compound  space group  case  functional  remark  result  measured
monoclinic Ga$_5$InP$_6$  P2  neutral Ga-site vacancy ($\mathrm{V_{Ga}}$) (site 3 of 3), 24-atom cell  LAK  -  theoretical widest gap near the Fermi level 1.844 eV; theoretical gap between filled and empty levels 0.000 eV  -
orthorhombic Al$_3$As$_4$Ga$_2$P  Imm2  -  OFR2  -  theoretical widest gap near the Fermi level 1.468 eV; theoretical gap between filled and empty levels 1.468 eV  -
monoclinic Cd$_2$S$_3$TeZn$_2$  Pm  -  HSE12  -  theoretical widest gap near the Fermi level 1.934 eV; theoretical gap between filled and empty levels 1.934 eV  -
langasite-type Ga$_5$La$_3$O$_{14}$Sn  -  -  DFT-LDA  -  theoretical widest gap near the Fermi level 3.279 eV; theoretical gap between filled and empty levels 3.279 eV  band gap = 4.6 eV (UV-vis absorption edge)
monoclinic GeO$_5$SnSr  C2/c  Si replacing Sn ($\mathrm{Si_{Sn}}$), 1 in 4  r²SCAN-L  -  theoretical widest gap near the Fermi level 2.787 eV; theoretical gap between filled and empty levels 2.787 eV  -
Li2SnGeS4  Cm  Sb substituting for Ge, 1 in 4  TASK  doubtful  theoretical widest gap near the Fermi level 1.023 eV  -
zinc blende AlN  -  Pd replacing Al ($\mathrm{Pd_{Al}}$), 1 in 27  r²SCAN  -  theoretical widest gap near the Fermi level 1.755 eV; theoretical gap between filled and empty levels 0.662 eV  undoped AlN (zinc blende, F-43m): band gap = 5.34 eV (indirect)
orthorhombic ordered Sn$_{0.75}$Ge$_{0.25}$O$_2$  Immm  neutral Ge-on-Sn antisite ($\mathrm{Ge_{Sn}}$) (site 1 of 2), 24-atom cell  r²SCAN  -  theoretical widest gap near the Fermi level 1.284 eV; theoretical gap between filled and empty levels 1.284 eV  -
alpha-FSY  -  Te replacing S ($\mathrm{Te_{S}}$), 1 in 8  DFT-LDA  -  theoretical widest gap near the Fermi level 0.939 eV; theoretical gap between filled and empty levels 0.939 eV  -
monoclinic ordered Cd$_{0.5}$Hg$_{0.5}$Te  P2$_1$/c  -  evGW0@r²SCAN  -  theoretical widest gap near the Fermi level 1.448 eV; theoretical gap between filled and empty levels 1.448 eV  -
α-O$_2$Te  P4$_1$2$_1$2  W replacing Te ($\mathrm{W_{Te}}$), 1 in 8  HSE  -  theoretical widest gap near the Fermi level 1.297 eV; theoretical gap between filled and empty levels 1.272 eV; net spin moment of the cell 2 μB  undoped O2Te (α, P41212): optical gap = 3.75 eV
monoclinic BrCl$_3$Nb  C2/m  -  HSE06+D3(BJ)  -  theoretical widest gap near the Fermi level 2.002 eV; theoretical gap between filled and empty levels 2.002 eV  -
zinc blende CdS  F$\bar{4}$3m  Si replacing S ($\mathrm{Si_{S}}$), 1 in 16  OFR2  -  theoretical widest gap near the Fermi level 0.329 eV; theoretical gap between filled and empty levels 0.000 eV  undoped CdS (zincblende, F-43m): band gap = 2.4 eV (300 K, direct)
orthorhombic Br$_3$FPdTl$_2$  Amm2  S replacing Br ($\mathrm{S_{Br}}$) (site 1 of 2), 1 in 12  HISS  doubtful  theoretical widest gap near the Fermi level 0.977 eV  -
LiTlSSe  C2  -  DFT-LDA  -  theoretical widest gap near the Fermi level 0.918 eV; theoretical gap between filled and empty levels 0.918 eV  -
Ruddlesden-Popper O$_4$Sr$_2$Ti  -  -  r²SCANh  -  theoretical widest gap near the Fermi level 3.264 eV; theoretical gap between filled and empty levels 3.264 eV  band gap = 3.52 eV (powder, 295 K, diffuse reflectance)